{"formula": "BMgNaO3", "sg": "C2/c, #15", "case": "neutral vacancy on the sodium sublattice (V_Na), periodic cell with 36 atoms", "xc": "r²SCAN", "remark": "doubtful: the moment doesn't fit the electron count, so bands are partly filled on this k-mesh", "computed max. energy gap near EF [eV]": 4.680, "computed E_gap (HOMO-LUMO) [eV]": 0.000}
{"formula": "As4Ge2Sr3", "sg": "P21/c, #14", "case": "sulfur atom occupying an arsenic lattice site (S_As) (site 2 of 4), sublattice concentration 1/16", "xc": "GGA-PBEsol", "lattice parameter along the a axis [Å]": 7.575, "unit-cell edge length b [Å]": 18.34, "c [Å]": 7.432, "average distance from the dopant site to its nearest neighbor [Å]": 2.475, "change in average atomic volume [%]": -0.769}
{"formula": "chalcopyrite AlCuS2", "case": "neutral copper antisite on the aluminum site (Cu_Al), periodic cell with 32 atoms", "xc": "r²SCAN", "remark": "doubtful: the moment doesn't fit the electron count, so bands are partly filled on this k-mesh", "M_tot per cell [μB]": 0.585, "largest atomic spin magnetic moment [μB]": 0.068}
{"formula": "ordered Cd0.5Zn0.5Se", "sg": "P3m1, #156", "case": "neutral vacancy on the selenium sublattice (V_Se) (next to 4 Cd), periodic cell with 32 atoms", "xc": "GGA-PBEsol", "average outward breathing displacement of the defect's nearest neighbours [Å]": -0.334, "maximum atomic displacement in the host lattice [Å]": 0.732}
{"formula": "ordered Cd0.5Hg0.5S0.5Se0.5", "sg": "R3m, #160", "case": "(11-20) surface plane, d_slab = 8.5 Å", "xc": "PET-OMat-S (machine-learned potential)", "E_surf [J/m^2]": 0.19}
{"formula": "monoclinic HNaO", "xc": "r²SCAN", "formation energy from the elements [eV per atom]": -1.46, "measured": "HNaO (α, Cmcm): formation enthalpy = -426.6 kJ/mol (298 K)"}
{"formula": "CdAs", "sg": "Pbca", "case": "(001) surface, 8.2 Å film", "xc": "HSE06@PBE", "computed lowest direct bandgap [eV]": 1.224}
{"formula": "IrO4W", "sg": "P21/c, #14", "case": "(001) surface plane, d_slab = 10.4 Å", "xc": "GGA-PBEsol", "density of electronic states g(E) within roughly 0.2 eV on either side of the Fermi level [states/eV per atom]": 0.287}
{"formula": "Ag2CuSn", "sg": "Pmn21, #31", "case": "(100) surface plane, d_slab = 9.2 Å", "xc": "DFT-LDA", "remark": "doubtful: it includes the strain energy of another functional's geometry", "E_surf [J/m^2]": 0.94}
{"formula": "Si4TaW", "sg": "Cmmm, #65", "xc": "GGA-PBEsol", "V/N [Å³/atom]": 13.9}
{"formula": "δ-NbNi3", "xc": "WC", "density of electronic states g(E) within roughly 0.2 eV on either side of the Fermi level [states/eV per atom]": 0.676}
{"formula": "perovskite BaS3Zr", "sg": "Pnma, #62", "case": "(100) surface plane, d_slab = 14.2 Å", "xc": "GGA-PBEsol", "computed bandgap [eV]": 1.16, "measured": "bulk BaS3Zr (orthorhombic perovskite, Pnma): band gap = 1.96 eV (single crystal, 80 K, photoluminescence)"}
{"formula": "Mo2S6W", "sg": "Cm, #8", "case": "ultrathin sheet, 3L", "xc": "PBE+D3(BJ)", "remark": "doubtful", "ionization potential [eV]": 5.14}
{"formula": "AuCdMg2", "sg": "Fm-3m, #225", "xc": "RPBE", "remark": "doubtful: it includes the strain energy of another functional's geometry", "formation energy from the elements [eV per atom]": -0.32}
{"formula": "BaLaO6PPb", "sg": "F-43m, #216", "xc": "HSE06@PBE", "computed bandgap [eV]": 4.48}
{"formula": "Al2InLuO6", "sg": "R3, #146", "xc": "r²SCAN", "CBM effective mass [m_0]": 0.40}